| Crystal | Symmetry | Theory | Volume [Å³ per atom] | experiment |
|---|---|---|---|---|
| SnGeS3 | #14 | HSE06+D3 | 23.2 | volume 24.47 Å³/atom (diffraction) |